Simulation summary

GeSi11 (P3m1) was studied in HSE06, where its theoretical widest gap near the Fermi level equals 0.933 eV and its theoretical gap between filled and empty levels equals 0.933 eV.
Within PBE+D3(BJ), As incorporated on the S sublattice (site 7 of 8) in tin zirconium sulfide SnZrS4 (P3m1) (4.17% As) is found to have a theoretical widest gap near the Fermi level of 0.203 eV and a theoretical gap between filled and empty levels of 0.000 eV.
A neutral vanadium vacancy in β-manganese pyrovanadate (33-atom cell) was studied in RPBE (remark: not the ground state), where its theoretical widest gap near the Fermi level equals 0.649 eV and its theoretical gap between filled and empty levels equals 0.649 eV. In experiments on undoped Mn2V2O7 (beta, monoclinic thortveitite-like, C2/m), the band gap is 1.75 eV (powder, UV-vis diffuse reflectance).
In incorporated on the Si sublattice in PbSiC2 (P-4m2) (1 in 8) was studied in PBE, where its theoretical widest gap near the Fermi level equals 0.848 eV and its theoretical gap between filled and empty levels equals 0.000 eV.